Benchmark for Heusler SmAu2In

Volume: calculated: r2SCAN meta-GGA 21.68 Å³/atom; DFT (PBE) 22.24 Å³/atom | lab: 21.19 Å³/atom (diffraction)